First-principles data

With DFT (r2SCAN), we obtain for Sc2Co3Ga (space group #194) a net moment of 0.6 μB/atom.

With hybrid DFT (HSE06), we obtain for a BaSr2CrF8(110) slab (space group #2) (7.1 Å film) a net moment of 0.3 μB/atom.

With LDA+SOC, we obtain for a MnPt2Cu6(100) slab (space group #12) (5.3 Å film) (remark: not the ground state) a net moment of 0.5 μB/atom.

With DFT (r2SCAN), we obtain for ThCr2Si2-type SmCo2Si2 a net moment of 1.1 μB/atom.

Calculations on Al3NiTe4Br4 (space group #1) with HSE06+D3(BJ) yield a net moment of 0.1 μB/atom.

With HSEsol, we obtain for Fe3Ni2Cu (space group #5) a net moment of 1.8 μB/atom.

Calculations on MnZnCr3AlSe8 (space group #160) with DFT (r2SCAN) yield a net moment of 1.0 μB/atom.

In experiments on CaIrO3 (Cmcm), the saturation moment per atom is 0.008 μB (polycrystal, 5 K, SQUID magnetometry). With GAM, we obtain for CaIrO3 (space group Cmcm) (remark: doubtful) a net moment of 0.2 μB/atom.

Calculations on FeCo3Ga2 (space group #123) with DFT (r2SCAN) yield a net moment of 0.9 μB/atom.

With PBEsol+SOC, we obtain for EuPd3 (space group #221) a net moment of 1.6 μB/atom.

Calculations on Pt4NiAu (space group #123) with WC (remark: doubtful) yield a net moment of 0.3 μB/atom.

With r2SCAN+rVV10, we obtain for MnCr2TeO8 (space group Cmmm) (remark: not the ground state) a net moment of 0.8 μB/atom.

With MS-B86bl, we obtain for a two-dimensional (2D) nanosheet of SnTaVS6 (space group #8) (1 layer) a net moment of 0.2 μB/atom.

With DFT (r2SCAN), we obtain for a MnFe3Ni(11-20) slab (space group #160) (7.3 Å film) a net moment of 2.5 μB/atom.

With DFT (PBEsol), we obtain for an inverse Heusler Fe2CoGe(110) slab (6.0 Å film) a net moment of 1.4 μB/atom.

Calculations on the (010) surface of Mn3ReO6 (space group P21/c) (7.8 Å film) with DFT (PBEsol) (remark: not the ground state; doubtful) yield a net moment of 1.2 μB/atom.

Calculations on a Fe2CoPt3(010) slab (space group #65) (5.7 Å film) with DFT (r2SCAN) yield a net moment of 1.7 μB/atom.

With DFT (r2SCAN), we obtain for the (110) surface of Mg2FeGa3 (space group Cmcm) (9.0 Å film) a net moment of 0.4 μB/atom.

With DFT (r2SCAN), we obtain for a thin (11-20)-oriented layer of Fe3CoNi (about 7 Å thick, with Mn for the outermost Fe) a net moment of 2.5 μB/atom.

Calculations on CoNiCu3 (space group Cm) with DFT (r2SCAN) yield a net moment of 0.4 μB/atom.

With DFT (r2SCAN), we obtain for a ZnReF6(11-20) slab (space group #148) (10.3 Å film) a net moment of 0.4 μB/atom.

Calculations on a KMnSb(100) slab (space group #129) (4.5 Å film) with DFT (PBEsol) (remark: not the ground state) yield a net moment of 1.3 μB/atom.

Calculations on Mg4Ce2PtCu (space group #6) with DFT (PBEsol) yield a net moment of 0.2 μB/atom.

Calculations on a Mn3CoSi(001) slab (space group #198) (6.0 Å film) with DFT (PBEsol) (remark: doubtful: the cells may be in different spin or electronic states, so their differences needn't come from the stated change) yield a net moment of 1.2 μB/atom.

With DFT (PBEsol), we obtain for a TaFeSi(100) slab (space group #62) (6.1 Å film) a net moment of 0.2 μB/atom.

Calculations on a MnCu2Zn6(010) slab (space group #12) (7.6 Å film) with vdW-DF-cx (remark: not the ground state) yield a net moment of 0.4 μB/atom.

Calculations on a thin (001)-oriented layer of Co5Ni2 (about 11 Å thick ({210} on the underlying cubic axes)) with DFT (r2SCAN) yield a net moment of 1.5 μB/atom.

Calculations on a MnFe3(100) slab (space group #139) (3.4 Å film) with DFT (r2SCAN) yield a net moment of 3.1 μB/atom.

Calculations on a NpBr3(0001) slab (space group #176) (4.4 Å film) with PBEsol+SOC yield a net moment of 0.9 μB/atom.

Calculations on a Ca2VO4(010) slab (space group #55) (9.2 Å film) with HSEsol yield a net moment of 0.1 μB/atom.

Calculations on MnCoPt2Pd2Ni10 (space group #139) with DFT (PBEsol) yield a net moment of 0.7 μB/atom.

Calculations on IrNi4 (space group #87) with DFT (r2SCAN) yield a net moment of 0.7 μB/atom.